Calculated properties

compound & space group & functional & result & lab value \\
\hline
EuIrGe$_3$ & I4mm & vdW-DF3-opt2 & a 4.431 Å; unit cell dimension c 10.044 Å & a = 4.43, c = 10.041 Å (tetragonal BaNiSn3-type, powder XRD) \\
berthierite (FeSb2S4) & Pnma & r²SCAN0 & a 11.732 Å; cell length b 3.747 Å; unit cell dimension c 14.660 Å & a = 11.423, b = 3.765, c = 14.174 Å (diffraction, on the paper's own axes) \\